Crystal; Space group; Method; Result; experimental value
Li3AlP2; Ibam; LAK; volume per atom 16.7 Å^3/atom; -
calcite-type AlBO3; -; HSE06; calculated energy band gap 7.97 eV; -
β-BaZn2As2; I4/mmm; r2SCANh; calculated energy band gap 0.48 eV; band gap = 0.23 eV (tetragonal ThCr2Si2-type (beta), ceramic, four-probe dc conductivity)
Na4CoO4; P-1; r2SCAN; heat of formation -1.52 eV per atom; -
Mn4Co3GaC; P4/nmm; r2SCAN; "maximum local magnetic moment 2.96 μ_B; magnetic polarization J 1.88 T; absolute spin polarisation at the Fermi level 15 %; energy of the lowest non-ferromagnetic order relative to the ferromagnetic state 35.6 meV per magnetic atom"; -
cubic perovskite KMnF3; -; HSE06; heat of formation -2.94 eV per atom; -
Ag2CdO2; P41212; HSE06; magnetic moment per atom 0.00 μB per atom; -
LiMnGe; F-43m; r2SCAN; calculated energy band gap 0.00 eV; -
Ca2FeO3Br; I4mm; r2SCAN+rVV10; heat of formation -2.47 eV per atom; -
TlSrTaO4; P4/nmm; HSE06; magnetic moment per atom 0.00 μB per atom; -
Cs3GaPb4; Cmcm; r2SCAN; magnetic moment per atom 0.00 μB per atom; -
Sc2TiPt5; I4/mmm; PBE; "theoretical density 14.10 g/cc; cohesive energy Ec 6.11 eV per atom; electronic DOS g(EF) 0.77 per eV per atom"; -